compound & space group & case & functional & remark & computed Eg [eV] & observed \\
\hline
ordered Na0.5Li0.5VSe2 & C2/m & - & PBEsol+DMFT & - & 0.3 & - \\
Sc3PdAg2 & P4/mmm & - & HISS & - & 0.0 & - \\
ZnGaNO & Pmc2_1 & (010)-oriented surface, film thickness 5.6 Å & HLE17 & - & 2.0 & - \\
ordered Mg0.4Cd0.2Zn0.4Se & R3m & - & HLE16 & - & 2.4 & - \\
Ti3Se & Cmcm & - & r²SCAN+D3(BJ)-ATM & - & 0.0 & - \\
InAu2Sb & P4/mmm & (110)-oriented surface, film thickness 8.4 Å & HSE06 & - & 0.0 & - \\
Ga2Al3O8 & C2/m & (100)-oriented surface, film thickness 9.0 Å & HISS & - & 0.0 & - \\
HfScNi2Al10 & I4/mmm & - & r²SCAN & - & 0.0 & - \\
SrTl & Pm-3m & (110)-oriented surface, film thickness 14.2 Å & HSE06 & - & 0.0 & - \\
ordered Cs0.5Rb1.5NaAs & P3m1 & - & HSEsol & - & 0.6 & - \\
Sr2Pt3Zn6 & - & (10-10) thin film, thickness ≈ 13 Å, indices referred to the ordered cell & r²SCAN & - & 0.0 & - \\
Sc2Pt2Ga3Al & Cm & (010) surface, 6.3 Å film & r²SCAN & - & 0.0 & - \\
SrLiTeF & P4/nmm & - & RS-DDH & - & 3.9 & - \\
Ba2In2O5 & C2/m & (001)-oriented surface, film thickness 11.9 Å & HISS & - & 3.4 & Ba2In2O5 (Ima2): optical gap = 2.94 eV (at an unstated temperature, by diffuse reflectance spectroscopy, on a polycrystal) \\
NiTi & P2_1/m & - & PBEsol+DMFT & - & 0.0 & band gap = 0 eV (martensite, metallic, no gap) \\
Al3Ga3PAs2Sb3 & Cm & - & LDA & doubtful: the gap is so narrow that the bands may be crossed or inverted & 0.1 & - \\